* TaWO4 in Cmmm: revPBE average volume per atom 12 Å3/atom
* Ag$_2$KPS$_4$ in I$\bar{4}$2m: PET-OMAD-S (machine-learned potential) average volume per atom 22 Å3/atom [observed: volume = 22.56 Å³/atom (diffraction)]
* LiVAsO5 in Pnma: SevenNet-0 (machine-learned potential) average volume per atom 12 Å3/atom [observed: volume = 11.39 Å³/atom (diffraction)]
* CuTa in P$\bar{6}$m2: EAM (force field) average volume per atom 14 Å3/atom
* hcp Mg: MEAM (force field) average volume per atom 23 Å3/atom [observed: volume = 23.79 Å³/atom (diffraction)]
* InN$_5$Sc$_3$Y in Imm2, P = 5 GPa: DFT (PBE) average volume per atom 12 Å3/atom
* CrMoO$_4$ in Cmm2, -1% axial strain in the [100] direction: DFT (PBE) average volume per atom 10 Å3/atom
* h-BN in P63/mmc, +1% biaxial strain in the (0001) plane: rev-vdW-DF2 average volume per atom 9 Å3/atom [observed: unstrained BN (P63/mmc): volume = 9.04 Å³/atom (diffraction)]
* AlBP$_2$ in Amm2: rev-vdW-DF2 average volume per atom 19 Å3/atom
* KGaHg2 in F-43m: SCAN average volume per atom 26 Å3/atom
* Ba$_2$O$_6$SnTi in Pmm2: DFT (PBEsol) average volume per atom 13 Å3/atom
* Ir$_6$Pt in R$\bar{3}$m: DFT (PBE) average volume per atom 15 Å3/atom
* tetragonal BaF$_4$Sn, (001)-plane biaxial strain: -0.8%: PBE+D3(BJ) average volume per atom 17 Å3/atom
* AlGa$_3$In$_3$Sb$_7$ in R3m, -2% axial strain in the [0001] direction: LAK average volume per atom 33 Å3/atom
* Ge$_2$HfSi$_2$Ti in F222, (010)-plane biaxial strain: +1.6%: DFT (PBE) average volume per atom 17 Å3/atom
* N$_3$NbTa$_2$ in Pmc2$_1$: DFT (PBE) average volume per atom 12 Å3/atom
* O$_6$Si$_2$Ti in C222, (001)-plane biaxial strain: -1%: DFT (PBEsol) average volume per atom 16 Å3/atom
* CuPdSn$_8$ in C222: DFT (PBE) average volume per atom 25 Å3/atom
* CoPd in C2/m: PET-OMat-S (machine-learned potential) average volume per atom 13 Å3/atom
* PdNi6Cu2Sn3 in P-3m1: r2SCAN meta-GGA average volume per atom 13 Å3/atom
* PtS$_4$Zr in P2/m, (100)-plane biaxial strain: -0.75%: rev-vdW-DF2 average volume per atom 20 Å3/atom
* CHfNZr in R3m: DFT (PBE) average volume per atom 12 Å3/atom
* AsIn$_2$N in P3m1: DFT (PBE) average volume per atom 22 Å3/atom
* CGe$_3$ in C2/m, (010)-plane biaxial strain: +2%: r2SCAN meta-GGA average volume per atom 17 Å3/atom
* NiAs-type CrSe: PET-OMat-S (machine-learned potential) (remark: not the ground state) average volume per atom 20 Å3/atom [observed: volume = 17.97 Å³/atom (diffraction)]
* Mo$_2$N$_3$V in P$\bar{3}$m1: SevenNet-0 (machine-learned potential) average volume per atom 10 Å3/atom
* InGa3N4 in P3m1, +0.5% biaxial strain in the (0001) plane: DFT-LDA average volume per atom 12 Å3/atom
* O$_2$Zr in P4$_2$/nmc, P = 4 GPa: rigid-ion Morse (force field) (remark: doubtful: this method may have relaxed the cell to another structure than the given one) average volume per atom 11 Å3/atom [observed: O2Zr (P42/nmc) at ambient pressure: volume = 11.16 Å³/atom (diffraction)]
* KAuBrI in R3m, at 1.5 GPa: DFT (PBE) average volume per atom 33 Å3/atom
* CrNbSe2O10 in P4: DFT (PBEsol) average volume per atom 12 Å3/atom
* orthorhombic MgCoCrO4 in Pnma, no. 62: PBE+U average volume per atom 9 Å3/atom
* ordered Sn$_{0.5}$Ge$_{0.5}$ in I2$_1$2$_1$2$_1$, (001)-plane biaxial strain: -2.4%: PET-OMat-S (machine-learned potential) average volume per atom 29 Å3/atom